With DFT (PBEsol), we obtain for ordered AlP$_{0.2}$Sb$_{0.2}$As$_{0.6}$ (Cm) an average distance from As to its 4 nearest neighbors of 2.467 Å and an average distance from Sb to its 4 nearest neighbors of 2.624 Å.
With MEAM (force field), we obtain for the (0001) surface of D024 TiPd3 (P63/mmc) (4.5 Å film) a surface energy of 2.02 J m-2.
With PET-OMat-S (machine-learned potential), we obtain for the (11-20) surface of HfTaN2 (P-6m2) (6.1 Å film) a surface energy of 2.04 J m-2.
With PET-OMAD-S (machine-learned potential), we obtain for SnSi$_2$Ge$_3$ (P3m1) a cell volume per atom of 23.5 A^3/atom.
With r2SCAN meta-GGA, we obtain for a neutral tungsten monovacancy in TiW (Pm$\bar{3}$m) (32-atom host supercell, W-rich regime) an E$_f$ of 1.61 eV.
Calculations on a selenium-for-tellurium substitution in Na$_2$Te (Pnma) (1 of 8 replaced) with PBE+D3(BJ) (remark: doubtful: it includes the strain energy of another functional's geometry) yield a substitution energy E$_{sub}$ of -0.40 eV.
Calculations on the (001) surface of rock-salt InN (Fm-3m) (9.3 Å film) with DFT (PBEsol) yield an average nearest-neighbour interatomic distance of 2.302 Å, a slab thickness between the outermost nuclei of 6.939 Å and a shortest interatomic contact of 2.298 Å.
With r2SCAN+SOC, we obtain for a (010) film of Ta2AsP (about 8 Å thick ({100} on the underlying tetragonal axes)) an electronic density of states near the Fermi level (within about 0.2 eV) of 0.567 states/eV per atom.
Calculations on an ordered In$_{0.25}$Al$_{0.75}$P(11$\bar{2}$0) slab (P3m1) (4.0 Å slab) with PET-OMAD-S (machine-learned potential) yield a surface energy of 0.74 J m-2.
With WC, we obtain for an indium-for-palladium substitution in kotulskite (PdTe) (1 of 16 replaced) (remark: doubtful: it includes the strain energy of another functional's geometry) a substitution energy E$_{sub}$ of 0.68 eV.
Calculations on the (0001) surface of Ag (R-3m) (21.8 Å film) with PET-OMat-S (machine-learned potential) yield a surface energy of 0.69 J m-2. When Ag (Fm-3m) is measured, the mean surface energy is 1.12 J/m² (solid at melting point).
Calculations on a nickel-for-gold substitution in Na$_3$AuS$_2$ (R$\bar{3}$c) (1 of 4 replaced) with DFT (PBEsol) yield a total spin magnetic moment of the cell of 0.998 Bohr magnetons and a largest local spin magnetic moment μ$_{spin}$ of 0.719 Bohr magnetons.
Calculations on the (001) surface of orthorhombic PtSi (Pnma) (12.0 Å film) with MACE-MPA-0 (machine-learned potential) yield a surface energy of 1.39 J m-2.
With PBE+D3(BJ), we obtain for Mo4S3Se2Te3 (Pm) an average distance from Mo to its 6 nearest neighbors of 2.552 Å.
Calculations on a neutral gold monovacancy in Cs$_4$Au$_6$S$_5$ (P31m) (30-atom supercell, referenced to the pure elements) with PBE+D4 (remark: doubtful: it includes the strain energy of another functional's geometry) yield an E$_f$ of 0.93 eV.
With PBE+D3(BJ), we obtain for neutral sulfur on the selenium site (site 1 of 3) in TaMoSSe$_3$ (P3m1) (calculated in a cell of 24 atoms) a mean outward relaxation of the nearest neighbours around the defect of -0.029 Å and a maximum atomic displacement in the host lattice of 0.029 Å.
With DFT (PBE), we obtain for a (101) film of PdZn (about 9 Å thick, with Mg for the outermost Zn) a work function φ of 4.11 eV.
Calculations on a L21 FeCo$_2$Ge(110) slab (8.0 Å slab) with DFT (PBE) yield a net spin moment of 1.29 μ_B/atom.
Calculations on Ni with DFT (PBE) yield an electronic density of states near the Fermi level (within about 0.4 eV) of 1.466 states/eV per atom, a spin polarization near E$_F$ of -67.73 % and a largest local spin magnetic moment μ$_{spin}$ of 0.683 Bohr magnetons. Experiment gives it an ordered moment of 0.6 μB (for Ni, reduced to saturation at 0 K).
With PBEsol+D3, we obtain for Si6CN7 (P-3) (far pair) (remark: doubtful: the moment doesn't fit the electron count, so bands are partly filled on this k-mesh) a total spin magnetic moment of the cell of 1.389 Bohr magnetons and a largest local spin magnetic moment μ$_{spin}$ of 0.463 Bohr magnetons.
With HSE06@PBE, we obtain for a (110) film of LiZnN (about 10 Å thick, with In for the outermost Li) a calculated band gap of 1.74 eV.
Calculations on a CaMnCoP$_2$(100) slab (I$\bar{4}$m2) (3.8 Å slab) with rev-vdW-DF2 (remark: doubtful) yield a work function φ of 4.25 eV.
Calculations on an ordered Zr$_{0.5}$Ti$_{0.5}$Ge$_{0.5}$Si$_{1.5}$(100) slab (C2) (8.6 Å slab) with DFT-LDA yield an electronic density of states near the Fermi level (within about 0.2 eV) of 0.457 states/eV per atom.
With PBE+D3(BJ), we obtain for a 2D sheet of YLuCl$_6$ (C2) (2 ML) an electron affinity of 3.32 eV.